crystal & space group & case & functional & volume per atom [Å³ per atom] & expt. \\
\hline
rock salt aluminum arsenide & - & - & r²SCAN & 18.3 & AlAs (F-43m): volume 22.67 Å³/atom (diffraction) \\
hexagonal manganese bismuth & P6$_3$/mmc, hexagonal & AFM, alternating (0001) planes & GGA-PBE & 23.3 & MnBi (P63/mmc): volume 24.50 Å³/atom (diffraction) \\